Simulation summary

Task: estimate the GGA-PBE result for Lu3ZrN4 (space group Pm-3m, No. 221) (remark: doubtful).
Answer: near-Fermi-level density of states (DOS, window half-width ≈ 0.2 eV) 0.133 states/eV per atom

Q: What does r²SCAN give for FePd (space group Pm-3m, No. 221) (at 3 GPa) (remark: not the ground state)?
A: The near-Fermi-level density of states (DOS, window half-width ≈ 0.2 eV) is 1.042 states/eV per atom, the average Fermi velocity is 3.360 10⁵ m/s, the near-EF spin polarization is -76.90 % and the largest local spin magnetic moment μ_spin is 3.281 μB.
In experiments on FePd (CuAuI type, P4/mmm) at ambient pressure, the ordered moment is 2.85 μB (for Fe).

Q: What does GGA-PBEsol give for Ti2NbTa2C5 (space group R3m, No. 160)?
A: The near-Fermi-level density of states (DOS, window half-width ≈ 0.2 eV) is 0.308 states/eV per atom.

Task: estimate the DFT-LDA result for Sr2BiNbO6 (space group P4/mmm) (on the lattice of Sr2InNbO6).
Answer: near-Fermi-level density of states (DOS, window half-width ≈ 0.2 eV) 0.216 states/eV per atom

Task: estimate the GGA-PBEsol result for Sn2GeSi7 (space group R3m, No. 160) (+1.5% biaxial strain in the (0001) plane).
Answer: near-Fermi-level density of states (DOS, window half-width ≈ 0.2 eV) 0.077 states/eV per atom, strain energy 4.817 meV/atom and average in-plane stress (tensile positive) 2.292 GPa

Task: estimate the PBE+D3 result for Au6CSi2 (space group P-62m, No. 189).
Answer: near-Fermi-level density of states (DOS, window half-width ≈ 0.2 eV) 0.341 states/eV per atom

Q: What does r²SCAN give for NbWCN (space group Pmma, No. 51) (-4.5% biaxial strain in the (001) plane, other dimensions held)?
A: The near-Fermi-level density of states (DOS, window half-width ≈ 0.2 eV) is 0.180 states/eV per atom and the average in-plane stress (tensile positive) is -47.52 GPa.

Q: What does GGA-PBE give for KVS2 (space group R3m) (on the lattice of KVSe2)?
A: The near-Fermi-level density of states (DOS, window half-width ≈ 0.2 eV) is 1.036 states/eV per atom, the average Fermi velocity is 0.915 10⁵ m/s, the near-EF spin polarization is 100 % and the largest local spin magnetic moment μ_spin is 1.927 μB.

Task: estimate the GGA-PBEsol result for hexagonal WC (+1% biaxial strain in the (0001) plane, other dimensions held).
Answer: near-Fermi-level density of states (DOS, window half-width ≈ 0.2 eV) 0.152 states/eV per atom, average Fermi velocity 5.229 10⁵ m/s, strain energy 5.610 meV/atom and average in-plane stress (tensile positive) 9.363 GPa

Q: What does WC give for Pt2CoNi2Al5 (space group C2/m, No. 12) (-1.6% uniaxial strain along [010])?
A: The near-Fermi-level density of states (DOS, window half-width ≈ 0.2 eV) is 0.435 states/eV per atom.

Task: estimate the r2SCAN+rVV10 result for PtPd2Ni3Si3 (space group Pm, No. 6) (+1% biaxial strain in the (001) plane).
Answer: near-Fermi-level density of states (DOS, window half-width ≈ 0.2 eV) 0.232 states/eV per atom

Task: estimate the GGA-PBE result for awaruite (Ni3Fe).
Answer: near-Fermi-level density of states (DOS, window half-width ≈ 0.2 eV) 0.736 states/eV per atom, average Fermi velocity 3.001 10⁵ m/s, near-EF spin polarization -57.94 % and largest local spin magnetic moment μ_spin 2.864 μB
As measured, Ni3Fe (Pm-3m) has an ordered moment of 2.97 μB (for Fe, neutron diffraction).

Task: estimate the WC result for Co2Ni5 (space group Immm).
Answer: near-Fermi-level density of states (DOS, window half-width ≈ 0.2 eV) 1.254 states/eV per atom, near-EF spin polarization -74.56 % and largest local spin magnetic moment μ_spin 1.630 μB

Task: estimate the GGA-PBEsol result for Ag3In3Bi2 (space group Pm, No. 6) (at 1.5 GPa).
Answer: near-Fermi-level density of states (DOS, window half-width ≈ 0.2 eV) 0.387 states/eV per atom

Task: estimate the GGA-PBEsol result for Mo (space group Im-3m, No. 229).
Answer: near-Fermi-level density of states (DOS, window half-width ≈ 0.2 eV) 0.618 states/eV per atom and average Fermi velocity 8.006 10⁵ m/s

Q: What does rev-vdW-DF2 give for TiZn2 (space group Fd-3m, No. 227)?
A: The near-Fermi-level density of states (DOS, window half-width ≈ 0.2 eV) is 0.769 states/eV per atom, the near-EF spin polarization is -21.64 % and the largest local spin magnetic moment μ_spin is 0.801 μB.

Task: estimate the GGA-PBE result for Ti2SiGe3 (space group C2, No. 5) (-1% uniaxial strain along [001]).
Answer: near-Fermi-level density of states (DOS, window half-width ≈ 0.2 eV) 0.363 states/eV per atom, strain energy 1.379 meV/atom and longitudinal stress in uniaxial tension (+) or compression (−) -2.562 GPa

Q: What does GGA-PBEsol give for CoPtCu2 (space group Pmmm, No. 47)?
A: The near-Fermi-level density of states (DOS, window half-width ≈ 0.2 eV) is 1.130 states/eV per atom, the average Fermi velocity is 2.550 10⁵ m/s, the near-EF spin polarization is -70.94 %, the largest local spin magnetic moment μ_spin is 1.740 μB, the orientationally averaged unscreened plasma frequency is 5.635 eV and the directionally averaged resistivity–mean free path product is 7.601 10⁻¹⁶ Ω m².

Task: estimate the AM05 result for rock salt ZrC (space group Fm-3m, No. 225).
Answer: near-Fermi-level density of states (DOS, window half-width ≈ 0.2 eV) 0.155 states/eV per atom and average Fermi velocity 5.574 10⁵ m/s

Task: estimate the GGA-PBEsol result for CeRu2Si2 (space group I4/mmm) (-3% uniaxial strain along [100]) (remark: doubtful).
Answer: near-Fermi-level density of states (DOS, window half-width ≈ 0.2 eV) 1.130 states/eV per atom and largest local spin magnetic moment μ_spin 0.000 μB

Task: estimate the WC result for MnSnSe3 (space group R3, No. 146) (-2% uniaxial strain along [0001]).
Answer: near-Fermi-level density of states (DOS, window half-width ≈ 0.2 eV) 0.417 states/eV per atom, near-EF spin polarization 15.78 % and largest local spin magnetic moment μ_spin 4.008 μB

Q: What does GGA-PBE give for CaS3 (space group Pmm2, No. 25) (remark: doubtful)?
A: The near-Fermi-level density of states (DOS, window half-width ≈ 0.2 eV) is 0.167 states/eV per atom.

Q: What does GGA-PBE give for Cs2LiAsI6 (space group P4/mmm, No. 123) (+3% biaxial strain in the (001) plane)?
A: The near-Fermi-level density of states (DOS, window half-width ≈ 0.2 eV) is 0.403 states/eV per atom, the strain energy is 7.511 meV/atom and the average in-plane stress (tensile positive) is 0.822 GPa.

Task: estimate the GGA-PBEsol result for Cu2In (space group P6_3/mmc, No. 194) (on the lattice of Ag2In).
Answer: near-Fermi-level density of states (DOS, window half-width ≈ 0.2 eV) 0.288 states/eV per atom

Task: estimate the GGA-PBE result for Mn2AlB2 MAB phase.
Answer: near-Fermi-level density of states (DOS, window half-width ≈ 0.2 eV) 0.436 states/eV per atom, near-EF spin polarization 31.93 % and largest local spin magnetic moment μ_spin 0.511 μB
Experiment gives Mn2AlB2 (Cmmm) an ordered moment of 0.71 μB (for Mn, 1.6 K, neutron powder diffraction).

Q: What does optB86b-vdW give for PdNiGe2 (space group Pmn21) (-2.4% biaxial strain in the (010) plane, other dimensions held)?
A: The near-Fermi-level density of states (DOS, window half-width ≈ 0.2 eV) is 0.265 states/eV per atom, the strain energy is 16.55 meV/atom and the average in-plane stress (tensile positive) is -7.665 GPa.

Task: estimate the r²SCAN result for MoReTe4 (space group P-6m2, No. 187) (at 0.5 GPa).
Answer: near-Fermi-level density of states (DOS, window half-width ≈ 0.2 eV) 0.323 states/eV per atom, near-EF spin polarization 78.34 % and largest local spin magnetic moment μ_spin 0.861 μB

Q: What does GGA-PBE give for BP (space group P-6m2)?
A: The near-Fermi-level density of states (DOS, window half-width ≈ 0.2 eV) is 0.313 states/eV per atom, the average Fermi velocity is 14.14 10⁵ m/s and the relative energy vs. the sphalerite-type polymorph is 1298 meV/atom.

Q: What does GGA-PBEsol give for MnFePtNi5 (space group P4/mmm, No. 123)?
A: The near-Fermi-level density of states (DOS, window half-width ≈ 0.2 eV) is 0.689 states/eV per atom, the near-EF spin polarization is -37.23 % and the largest local spin magnetic moment μ_spin is 3.292 μB.

Task: estimate the GGA-PBE result for HfTaCSn (space group P3m1, No. 156).
Answer: near-Fermi-level density of states (DOS, window half-width ≈ 0.2 eV) 0.642 states/eV per atom

Q: What does vdW-DF-cx give for CrMoN2 (space group Pmm2, No. 25) (-1% biaxial strain in the (001) plane)?
A: The near-Fermi-level density of states (DOS, window half-width ≈ 0.2 eV) is 0.606 states/eV per atom, the average Fermi velocity is 3.604 10⁵ m/s, the strain energy is 4.815 meV/atom and the average in-plane stress (tensile positive) is -8.610 GPa.

Task: estimate the r²SCAN result for Ag3CuSn2 (space group Immm).
Answer: near-Fermi-level density of states (DOS, window half-width ≈ 0.2 eV) 0.315 states/eV per atom